DFT results

We ran HSE06 on AlSb and found that its calculated minimum direct band gap is 2.24 eV. As measured, it has a smallest direct gap of 2.2 eV (zincblende, 300 K). When Lu₂MnO₄ in Pbca is calculated with r²SCAN+U, the calculated band gap is 2.82 eV. When La₂Re₃O₉(101̄0) surface in P6₃/m is calculated with r²SCAN (remark: perhaps lowered by a distortion), the surface energy per unit area is 1.26 J/m^2. When TiMo₃N₄ in P3̄m1 is calculated with r²SCAN, the net magnetic moment μ is 0.00 μB/atom. When YCuGe in P6₃/mmc is calculated with r²SCAN+rVV10, the V/N is 18.9 Å^3/atom. When W7Se10S12 in P1 is calculated with r²SCAN+rVV10, the rigidity modulus is 17 GPa and the Young's modulus is 43 GPa. We ran r²SCAN+U+rVV10 on alpha-CrF₄ in P4₂/mnm and found that its V/N is 11.9 Å^3/atom. As measured, CrF4 (C2/c) has a volume of 12.42 Å³/atom (diffraction). When BaCo₂SnN₂ in P1 is calculated with r²SCAN (remark: the magnetic order is undecided), the net magnetic moment μ is 0.00 μB/atom. We ran PET-MAD, harmonic, on a structure that the potential relaxed and DFT didn't on Ti₂Se₅ in P2₁/m and found that its minimum optical mode frequency at Γ from a machine-learning force field (MLFF, imaginary modes negative) is 47 1/cm, its ω_max(Γ) (MLIP, no LO-TO splitting) is 337 1/cm, its minimum phonon frequency over cell-doubling q-points with a machine-learned interatomic potential (negative values denote imaginary frequencies) is 21 1/cm, its MLIP minimum phonon frequency ω_min (negative if imaginary, otherwise 0) is 0 1/cm, its highest phonon wavenumber calculated with a machine-learning force field is 338 1/cm and its average phonon frequency from a machine-learning interatomic potential is 161 1/cm. We ran r²SCAN on Au₅BO₄ in P1 and found that its net magnetic moment μ is 0.00 μB/atom. When VPdSi in Pnma is calculated with r²SCAN, the V/N is 14.2 Å^3/atom. When TeS₂ in P3₁ (no spin) is calculated with r²SCAN+rVV10, the mass density is 3.79 g/cc and the cohesive energy of the solid is 2.81 eV/atom. We ran r²SCAN+U on CuNiHfO₄ in P1 and found that its V/N is 11.0 Å^3/atom. We ran HSE06 on Al₅C₃N in P6₃mc and found that its calculated band gap is 1.62 eV. Experiment gives Al5C3N (alloy, P63/mmc) a band gap of 2.2 eV. We ran HSE06+D3 on SiN2O7 in P-1 (remark: the magnetic order is undecided) and found that its largest local moment is 0.55 μB and its net magnetization is 0.08 T. We ran HSE06 on Cd₃BeTe₄ in Pmn2₁ and found that its calculated band gap is 2.01 eV.